First-principles data

Ge2SiN4 (Cc), neutral interstitial H, 28 atoms per supercell, pure elements as reference by r2SCAN+rVV10 (remark: doubtful: it includes the strain energy of another functional's geometry) -> formation energy 2.47 eV
ordered In0.75Ga0.25N (R3m), neutral interstitial Li, 32 atoms per supercell, pure elements as reference by GGA-PBEsol -> formation energy -0.22 eV
VTiCN (R3m), (11-20) surface, 8.8 Å film by vdW-DF2 (remark: doubtful: it includes the strain energy of another functional's geometry) -> surface energy 2.35 J/m2
Mg5Hg3 (P63/mcm), neutral Hg vacancy, 32-atom cell, Hg-rich by r²SCAN -> formation energy 1.16 eV
GeSi2 (P3m1), (11-20)-oriented surface, 3.9-Å-thick slab passivated with hydrogen by GGA-PBEsol -> distance between the film's outermost nuclei other than H 1.948 Å, shortest distance between two atoms other than H 2.342 Å
Zn6S4SeTe (P3m1) by GGA-PBE -> computed widest gap near the Fermi level 0.296 eV, computed gap between filled and empty levels 0.296 eV
Se (P3_121), substitutional Br, substituted fraction x = 1/27 by SevenNet-0+D3(BJ) (machine-learned potential) -> substitution energy -0.36 eV
MoSe2, neutral Se vacancy in a sheet, 36-atom simulation cell by HSE (remark: doubtful) -> ionization energy 5.82 eV
CsCl-type TiRu by GGA-PBE -> volume 14.6 Å³/atom; vs expt.: volume = 14.47 Å³/atom (diffraction)
NbS (P-3m1), neutral S vacancy, 36-atom host supercell, Nb-rich regime by GGA-PBEsol -> formation energy 0.73 eV
wurtzite GaAs (P6_3mc), (10-10)-oriented surface, 13.8 Å thick layer by GGA-PBE -> ionization energy 4.84 eV; vs expt.: GaAs (F-43m): ionisation energy = 5.5 eV (photoemission threshold)
ordered Mg0.5Zn0.5O (P3m1), neutral Mg vacancy, 36 atoms per supercell, pure elements as reference by MACE-MPA-0 (machine-learned potential) -> formation energy 6.54 eV